vanadium trialuminide (VAl3) (I4/mmm, no. 139), (1 0 3) surface plane, outer planes as cut: Al/Al/Al/V at depths of 0.0/0.6/1.1/1.7 Å, axes: 3.8 × 3.8 × 8.3 Å | RPBE//rev-vdW-DF2 (remark: not checked against measurements) | workfunction: 3.72 eV
Cu(100), with half a layer of Cl in fourfold hollows (c(2×2)) | RPBE on r²SCAN+rVV10 geometries | workfunction: 5.09 eV
Rh(111) surface alloy with 25 at.% Pd in the outermost layer | RPBE (remark: the added element's arrangement is assumed) | workfunction: 4.95 eV
cobalt disilicide (CoSi2), (3 3 5) surface plane, unreconstructed fluorite lattice, miscut from (111), terraces capped by a whole Si-Co-Si triple layer, energetically preferred edge in PBEsol with chemical potentials halfway between their limits, 5-coordinate Si as the most undercoordinated atom, 1 additional Si atom per repeat compared with the bulk and terraces | GGA-PBEsol (remark: not checked against measurements) | workfunction: 4.92 eV
hafnium monosilicide (HfSi) (Pnma, no. 62), (2 0 1) surface plane, outer planes as cut: Hf/HfSi/Si/Si at depths of 0.0/0.6/1.2/1.5 Å, axes: 6.9 × 3.8 × 5.2 Å | r²SCAN+rVV10//rev-vdW-DF2 (remark: not checked against measurements) | workfunction: 4.26 eV
titanium monosilicide (TiSi) (Pnma, no. 62), (1 1 1) surface plane, outer planes as cut: Si/Ti/Si/Ti at depths of 0.0/0.6/0.8/1.0 Å, axes: 6.5 × 3.6 × 5.0 Å | RPBE//rev-vdW-DF2 (remark: not checked against measurements) | workfunction: 4.29 eV
NiSi (Pnma), (011) surface, outer planes as cut: Si2/Ni2/Ni2/Si2 at depths of 0.0/0.8/1.1/1.9 Å, axes: 5.2 × 3.4 × 5.6 Å | optB88-vdW//rev-vdW-DF2 (remark: not checked against measurements) | workfunction: 4.88 eV; vs measured: NiSi (Pnma): work function 4.82 eV
zirconium disilicide (ZrSi2) (Cmcm, no. 63), (1 1 0) surface plane, outer planes as cut: Si/Zr/Zr/Si at depths of 0.0/0.5/1.3/1.8 Å, axes: 3.7 × 14.8 × 3.7 Å | rev-vdW-DF2 (remark: not checked against measurements) | workfunction: 4.38 eV; vs measured: ZrSi2 (Cmcm): work function 3.95 eV
platinum silicide (PtSi) (Pnma, no. 62), (1 0 1) surface plane, outer planes as cut: Pt/Pt/Pt2/Si at depths of 0.0/0.1/1.6/1.8 Å, axes: 5.7 × 3.6 × 6.0 Å | r²SCAN+rVV10//rev-vdW-DF2 (remark: not checked against measurements) | workfunction: 4.59 eV; vs measured: PtSi (Pnma): work function 5.4 eV (300 K)
RuAl (Pm-3m), (5 5 -1) surface, unreconstructed, vicinal to (110), second lowest-energy edge termination in PBEsol at midway chemical potentials, whose least coordinated atom is Ru with 7 neighbours, with 0.5 fewer Al atoms per period than the crystal and its terraces would have | GGA-PBEsol (remark: not checked against measurements) | workfunction: 4.81 eV
tantalum (Ta) (Im-3m, no. 229), (7 5 0) surface plane, unreconstructed (110) vicinal | GGA-PBEsol (remark: not checked against measurements) | workfunction: 4.48 eV; vs measured: Ta (bcc, Im-3m): work function 4.1 eV (average apparent electron work function)
molybdenum (Mo) (Im-3m, no. 229), (1 0 0) surface plane, non-reconstructed | RPBE on rescaled PBEsol geometries (remark: not checked against measurements) | workfunction: 3.67 eV; vs measured: work function 4.53 eV (bcc, single crystal, (100) face)
Mo3Al (Pm-3n), (111) surface, outer planes as cut: Mo3/Al/Mo3/Al at depths of 0.0/0.7/1.4/2.1 Å | RPBE//rev-vdW-DF2 (remark: not checked against measurements) | workfunction: 3.86 eV
tantalum disilicide (TaSi2) (P6422, no. 181), (10-10) surface plane, outer planes as cut: Si/Si2/Ta/Si2 at depths of 0.0/0.7/1.3/2.0 Å | r²SCAN+rVV10//rev-vdW-DF2 (remark: not checked against measurements) | workfunction: 4.79 eV; vs measured: TaSi2 (P6222): work function 4.71 eV (298 K)
nickel monoaluminide (NiAl) (Pm-3m, no. 221), (3 2 0) surface plane, unreconstructed stepped surface with (110) terraces, edge termination ranked second in stability by PBEsol at midpoint chemical potentials, minimum coordination number 8 (on Ni), Al-deficient by 0.5 atoms per period vs. bulk and terraces | RPBE on rescaled PBEsol geometries (remark: not checked against measurements) | workfunction: 4.47 eV; vs measured: NiAl (Pm-3m): work function 4.8 eV (single crystal, (110) face)
ruthenium (Ru) (P63/mmc, no. 194), (20-23) surface plane, miscut from (10-11), no reconstruction, short first interlayer spacing on the terrace, lowest-energy step-edge termination (PBEsol), minimum coordination number 7 at Ru | GGA-PBEsol (remark: not checked against measurements) | workfunction: 4.83 eV; vs measured: Ru (hexagonal close packed, P63/mmc): work function 4.71 eV
NiSi2, (223) surface, fluorite structure, unreconstructed, terrace ending in a whole Si-Ni-Si layer, vicinal to (111), third lowest-energy edge termination in PBEsol at midway chemical potentials, whose least coordinated atom is Ni with 4 neighbours, with 1 fewer Si atom per period than the crystal and its terraces would have | r²SCAN+rVV10 on rescaled PBEsol geometries (remark: not checked against measurements) | workfunction: 4.63 eV
dinickel silicide (Ni2Si) (Pnma, no. 62), (0 0 1) surface plane, outer planes as cut: Ni/Ni/Si/Ni at depths of 0.0/0.9/1.2/1.9 Å, axes: 5.0 × 3.7 × 7.0 Å | RPBE//rev-vdW-DF2 (remark: not checked against measurements) | workfunction: 4.17 eV; vs measured: Ni2Si (Pnma): work function 4.9 eV
tungsten disilicide (WSi2), (5 3 0) surface plane, C11b structure, unreconstructed, vicinal to (110) | r²SCAN+rVV10 on rescaled PBEsol geometries (remark: not checked against measurements) | workfunction: 4.65 eV
Ag(111) under 3% of biaxial compression | r²SCAN+rVV10 | workfunction: 4.52 eV
palladium silicide (Pd2Si) (P-62m, no. 189), (10-11) surface plane, outer planes as cut: Pd/Pd/Pd/Pd at depths of 0.0/0.5/0.8/1.1 Å | RPBE//rev-vdW-DF2 (remark: not checked against measurements) | workfunction: 4.28 eV; vs measured: Pd2Si (P-62m): work function 5.1 eV (approximate mid-value of reported values)
cobalt monosilicide (CoSi) (P213, no. 198), (2 1 0) surface plane, outer planes as cut: CoSi/Co/Si/CoSi at depths of 0.0/0.2/0.3/0.4 Å | r²SCAN+rVV10//rev-vdW-DF2 (remark: not checked against measurements) | workfunction: 4.78 eV; vs measured: CoSi (P213): work function 4.87 eV (polycrystal)
CuAl (C2/m, no. 12), (0 0 1) surface plane, outer planes as cut: Al/Al/Cu2/AlCu at depths of 0.0/0.2/1.5/2.8 Å, axes: 12.1 × 4.1 × 6.9 Å | r²SCAN+rVV10//rev-vdW-DF2 (remark: not checked against measurements) | workfunction: 4.23 eV
RhSi (Pnma), (201) surface, outer planes as cut: RhSi/Rh/Si/Si at depths of 0.0/0.3/0.6/1.0 Å, axes: 5.6 × 3.1 × 6.4 Å | RPBE//rev-vdW-DF2 (remark: not checked against measurements) | workfunction: 4.40 eV